| Formula | Symmetry | System | Theory | Remark | Result | experimental value |
|---|---|---|---|---|---|---|
| CuHgScTe3 | #8 | - | DFT-r2SCAN | - | average of the 4 shortest interatomic distances from the Sc site 2.803 angstrom | - |
| BiAs3Se6 | #11 | +0.75% (001) biaxial strain | GW (G₀W₀@r2SCAN) | - | calculated lowest direct band-gap energy E_dir 1.166 eV | - |
| 2H-InAgO2 | #194 | - | mBJ | doubtful | directionally averaged hole effective mass (harmonic mean) 1.429 m0 | - |
| MoCoGaC | #164 | - | DFT-HSE06 | - | atomic volume 11.5 Å³ per atom | - |
| CoPd5 | #187 | - | DFT (LDA) | - | magnetization M 0.55 μB/atom | - |
| Zn2P2O7 | #14 | - | ωB97X | - | calculated band gap 11.23 eV | - |
| Pd2AuTe6 | P-31m | - | DFT-PBEsol | - | near-Fermi-level density of states (DOS, window half-width ≈ 0.2 eV) 0.510 states/eV per atom | - |
| Pb4GeSe3Te2 | #166 | - | DFT-HSE06 | - | calculated band gap 0.68 eV | - |
| GdO2 | C2/m | - | PBEsol+U | - | max. atomic spin moment m_s 6.847 μ_B | - |
| AuCu | #221 | -1.2% (001) biaxial strain | SG4 | - | atomic volume 14.2 Å³ per atom | unstrained AuCu (P4/mmm): volume = 14.39 Å³/atom (diffraction) |
| Na2LiWO3Br3 | #146 | - | DFT-HSE06 | - | calculated band gap 3.98 eV | - |
| CaRuO4 | #141 | - | DFT-PBEsol | - | calculated lowest direct band-gap energy E_dir 0.511 eV | - |
| C34H44 | #2 | pressurized to 4.5 GPa | evGW0@r2SCAN | - | calculated lowest direct band-gap energy E_dir 2.887 eV | - |
| MoCo4Al5 | #123 | -2% (100) biaxial strain | DFT-r2SCAN | doubtful: the average over energy may be far from the value at the Fermi level itself, and can even change the other way | near-Fermi-level density of states (DOS, window half-width ≈ 0.2 eV) 0.550 states/eV per atom | - |
| MoCo2CuAl4 | R-3m | - | r2SCAN-L | - | atomic volume 12.8 Å³ per atom | - |
| CsHg2TlTe4 | #23 | - | DFT (LDA) | doubtful: it includes the strain energy of another functional's geometry | formation enthalpy -0.24 eV atom⁻¹ | - |
| inverse Heusler Mn2CoGe | #216 | -2.25% (001) biaxial strain | DFT (LDA) | - | orbital moment of the most magnetic element 0.012 μ_B; ΔE vs. the undeformed cell 6.040 meV per atom; mean in-plane stress (negative in compression) -3.994 GPa | - |
| CeGa | #63 | -2% (001) biaxial strain | PET-OMat-S (machine-learned potential) | - | ΔE vs. the undeformed cell 6.300 meV per atom; mean in-plane stress (negative in compression) -1.981 GPa | - |
| CsHgZnSe2 | #67 | - | r2SCAN+D4 | - | calculated band gap 0.00 eV | - |
| Mn2FeCoNi2 | P3m1 | - | DFT-PBEsol | - | calculated band gap 0.00 eV | - |
| Ga4AlInN6 | #146 | - | PET-OMat-S+D3(BJ) (machine-learned potential) | - | elastic tensor component C44 86.83 GPa; Poisson's ratio from the Hill-averaged bulk and shear moduli 0.253; Vickers hardness (empirical model) 15.07 GPa; longitudinal sound velocity v_l (polycrystalline) 7.189 km/s; v_t (polycrystal) 4.132 km/s; Debye characteristic temperature from elastic data 597.7 K | - |
| C13H6S12 | #2 | pressurized to 0.5 GPa | rVV10 | - | atomic volume 14.5 Å³ per atom | C13H6S12 (P-1) at ambient pressure: volume = 15.35 Å³/atom (150 K, diffraction) |
| Ni3Te4 | R-3m | - | vdW-DF2 | - | atomic volume 24.8 Å³ per atom | - |
| CSe2 | #136 | at a pressure of 2 GPa, P41212 starting geometry | r2SCAN+D3(BJ) | - | atomic volume 25.7 Å³ per atom | - |